Calculated properties

## TiP-type HfP
r2SCAN results
cell volume per atom: 18.0 A^3/atom

## Ho2Cr2C3 in C2/m
PBE results
cell volume per atom: 13.3 A^3/atom

## ZrSnF6 in R-3
r²SCAN+U results
cell volume per atom: 20.5 A^3/atom
experiment: ZrSnF6 (P2/c): volume = 13.83 Å³/atom (295 K, diffraction)

## Ba12Ho7AlO24 in R-3
HSE06 results
cell volume per atom: 17.2 A^3/atom

## LaBi3Fe4O12 in Pm
r²SCAN+U results
cell volume per atom: 13.5 A^3/atom

## ordered Sr0.5Ca0.5NbO3 in Pmn21
r2SCAN results
cell volume per atom: 12.7 A^3/atom

## RbF2 in I4/mmm
PBE0 results
cell volume per atom: 22.4 A^3/atom

## K2O2 in Cmce
r²SCAN+rVV10 results
cell volume per atom: 18.4 A^3/atom
experiment: volume = 19.10 Å³/atom (diffraction)